DFT results

Crystal; Symmetry; System; Functional; Remark; Result; experiment
B2 AlGd; -; -; DFT (r2SCAN); -; formation energy from the elements -0.4 eV per atom; -
Mg2In2Se5; P-3m1; -; hybrid DFT (HSE06); -; computed minimum vertical gap between the valence and conduction bands 1.45 eV; -
In2NiGeO6; P21/c; -; r²SCAN+U; -; "modulus of rigidity (G) 85 GPa; Young's modulus of elasticity 223 GPa"; -
CuY4S3; Cmmm; -; Boltzmann equation in the hybrid HSE06; "without scattering by electrons; metallic, and in good metals electrons carry most of the heat; the lattice part leaves out scattering by electrons, so may be too high"; "ratio of maximum to minimum directional lattice thermal conductivity at 300 K from the Boltzmann transport equation with HSE06 1.05; smallest eigenvalue of κ_lat (HSE06, phonon BTE, T = 300 K) 13.06 W m-1 K-1; average lattice thermal conductivity at 300 K (HSE06) 13.28 W m-1 K-1"; -
crednerite MnCuO2; -; element: Mn; r²SCAN+U+V; -; "average linear-response Hubbard U (r2SCAN) 7.00 eV; average intersite interaction V with the ligands from r2SCAN linear-response theory 1.19 eV"; -
B19 CdAu; Pmma; -; DFT (r2SCAN); -; "modulus of rigidity (G) 18 GPa; Young's modulus of elasticity 52 GPa"; -
V2Ni4O9; P-3c1; -; r²SCAN+U; -; K0 197 GPa; -
reidite (ZrSiO4); -; temperature: 300, mass of: O, mass: 60.0; Boltzmann equation in r²SCAN, with O's mass set to 60; -; "directionally averaged κL at 300 K from the r2SCAN phonon BTE with one element's mass altered 12.56 W m-1 K-1; lattice thermal conductivity along the most conductive direction at 300 K (BTE, r2SCAN, atomic mass of one element changed) 14.11 W m-1 K-1; lattice thermal conductivity along the least conductive direction at 300 K (BTE, r2SCAN, one element's atomic mass modified) 9.46 W m-1 K-1; lattice thermal conductivity anisotropy κ_max/κ_min at 300 K with one element's mass changed (BTE, r2SCAN) 1.49; r2SCAN BTE isotope-pure κph at T = 300 K, averaged over directions, with one element assigned a different mass 12.78 W m-1 K-1; average frequency-normalised phonon broadening at 300 K from Boltzmann transport in r2SCAN with a modified mass for one element 0.73 %"; -
Ga3PtNd; I-4m2; -; r²SCAN, for the best-conducting or the mean polarisation; above a zero of ε1 at 1.47 eV that is too damped to count; Epl of the lowest plasmon mode (best-conducting or average polarization) 14.59 eV; -
Tl2SiSe3; P-1; -; DFT (r2SCAN); -; net spin moment 0.0 μB per atom; -
hexagonal OsB; -; -; Ziman's formula (on r²SCAN's electron-phonon coupling, with PBEsol's spin-orbit correction); -; (1/ρ)(dρ/dT) of the phonon-limited resistivity at 300 K in r2SCAN with any SOC correction 0.419 % per K; -
RuP; Pnma; -; DFT (r2SCAN); -; "rms Fermi velocity 3.33 10⁵ m/s; plasma frequency ωp along a 1.98 eV; ωp (E ∥ b) 1.58 eV; ωp,c 2.39 eV"; -
CoP2; P21/c; -; Boltzmann equation in r²SCAN; -; "proportion of κL due to wave-like phonon tunnelling at 300 K (Boltzmann equation, r2SCAN) 0.00 %; lattice thermal conductivity anisotropy ratio κ_max/κ_min at 300 K (BTE, r2SCAN) 1.43; r2SCAN BTE phonon thermal conductivity κph in the direction of poorest heat conduction at 300 K 45.35 W m-1 K-1; ⟨Γ/ω⟩ (phonon BTE, r2SCAN, 300 K) 0.20 %; avg. lattice thermal conductivity (LTC) at 300 K with the r2SCAN meta-GGA 57.23 W m-1 K-1"; -
In2Sr3P4; Pnnm; -; DFT (r2SCAN); -; κL along the highest-κ direction at 300 K (r2SCAN, BTE) 4.51 W m-1 K-1; -
SnGaNi14; P4/mmm; -; DFT (r2SCAN); the magnetic order is undecided; net spin moment 0.5 μB per atom; -
tetragonal TlS; I4/mcm; -; G0W0@r²SCAN (with r²SCAN's spin-orbit coupling added); -; "smallest direct bandgap in single-shot GW (G₀W₀) with spin–orbit effects 1.58 eV; computed minimum direct gap minus fundamental gap from G0W0 with spin-orbit coupling 0.25 eV"; -
SiAsS; P-1; -; hybrid DFT (HSE06); -; computed electronic band gap 1.9 eV; -
MgNa4Si2Se6; C2; -; hybrid DFT (HSE06); -; computed electronic band gap 3.8 eV; band gap = 2.85 eV (UV-vis-NIR diffuse reflectance)
B2AsP; P-4m2; -; hybrid DFT (HSE06); -; mean atomic volume 13 A^3/atom; -
VTaSi4; P2; -; DFT (r2SCAN); -; formation energy from the elements -0.4 eV per atom; -
Sc4SiTe3; P2/c; (010) surface; DFT (r2SCAN); -; work function 3.5 eV; -
Cr2MgTe4; Fd-3m; -; DFT (r2SCAN); -; net spin moment 0.9 μB per atom; -
defect chalcopyrite In2CdTe4; -; -; r²SCAN+rVV10, harmonic; -; "r2SCAN wavenumber of the lowest Γ-point optical phonon (negative when imaginary) 46 cm⁻¹; highest Γ-point phonon frequency without LO-TO splitting (r2SCAN) 177 cm⁻¹; lowest r2SCAN vibrational frequency among modes that double the unit cell (negative for an imaginary mode) 24 cm⁻¹; most negative vibrational frequency with the r2SCAN meta-GGA (0 if all frequencies are real) 0 cm⁻¹; highest phonon frequency calculated with r2SCAN 185 cm⁻¹; average phonon frequency ⟨ω⟩ calculated with r2SCAN 105 cm⁻¹"; In2CdTe4 (I-42m): highest zone-centre phonon = 169 cm⁻¹ (infrared reflectivity)
HgBeS2; Pna21; -; r²SCAN+rVV10; -; formation energy from the elements -0.7 eV per atom; -